Simulation summary

Ga1 Li1 Sn1 (P-6m2, No. 187) by DFT-r2SCAN -> average volume per atom 20.9 Å³/atom
H3 Ni1 Sr1 (Pm-3m, No. 221) by DFT-PBEsol -> ρ_ph(300 K) along the most conductive axis 5.17 μΩ cm, electrical resistivity anisotropy ratio (max/min) 1.00, electrical resistivity of a square nanowire 8 nm wide at 300 K 8.7 μΩ cm, phonon-limited resistivity–density product at 300 K 26.3 μΩ cm g/cm³
demicheleite-(Cl) (BiSCl) by optB86b-vdW -> average volume per atom 25.7 Å³/atom [experiment: volume = 25.79 Å³/atom (diffraction)]
Dy2 O2 Te1 (I4/mmm, No. 139) by DFT-r2SCAN -> theoretical density 8.44 g/cm3, formation energy ΔE_cp relative to the most competing phases -125 meV atom⁻¹
TeSeO4 (P-4) by DFT-HSE06 -> calculated band-gap energy 4.24 eV
Al1 Fe1 Li1 Si1 (F-43m, No. 216) by DFT-r2SCAN -> average volume per atom 11.9 Å³/atom
layered LiNbO2 by DFT-r2SCAN -> theoretical density 5.75 g/cm3, formation energy ΔE_cp relative to the most competing phases -116 meV atom⁻¹, cohesive energy 6.03 eV/atom
As2 Ca1 O8 Sn1 (C2/m, No. 12) by an independent-particle absorption spectrum (r2SCAN, shifted to HSE06's gap) -> Δn(589 nm) 0.059, index of refraction n for 589 nm light 1.78, calculated absorption onset offset E_onset − E_g 0.53 eV
F3 Na1 Ni1 (Pm-3m, No. 221) by r2SCAN+U -> formation enthalpy -2.54 eV/atom
Rh1 Si3 Tb2 (P6/mmm, No. 191) by DFT-r2SCAN -> theoretical density 7.28 g/cm3, formation energy ΔE_cp relative to the most competing phases 5 meV atom⁻¹, total density of states (TDOS) at E_F 0.40 per eV per atom
BaSrAl2Si2 (Pmm2) by PBEsol with the coupling to phonons -> γ 12.78 mJ/(mol K²)
Li2Cu (I4/mmm) by DFT-r2SCAN -> formation enthalpy 0.05 eV/atom
Ba1 Sb2 Tl2 (P-6m2, No. 187) by r2SCAN+rVV10 -> average volume per atom 37.1 Å³/atom
Bi2ZnO4 (I222) by DFT-r2SCAN -> electron DOS mass 2.14 m_0, effective electron mass m_n* in the direction of lowest mass 0.24 m_0, effective electron mass m_n* in the direction of largest mass 23.16 m_0, CB to CB+1 separation ΔE at the CBM k-point 0.10 eV, hole density-of-states effective mass 7.97 m_0, m_h* along the lightest direction 2.66 m_0
Cs1 Li1 N6 (Cmcm, No. 63) by r2SCAN+rVV10 -> magnetization M 0.00 μB per atom
Heusler YCu2In by DFT-PBEsol -> electrical resistivity anisotropy ratio (max/min) 1.00, ρ_ph(300 K) along the most conductive axis 16.40 μΩ cm, electrical resistivity of a square nanowire 8 nm wide at 300 K 29.3 μΩ cm, Drude scattering time τ at 300 K 12.1 fs, unscreened plasma energy ħω_p calculated with the PBEsol functional 4.97 eV, electron-phonon resistivity at 77 K in the Ziman approximation 3.20 μΩ cm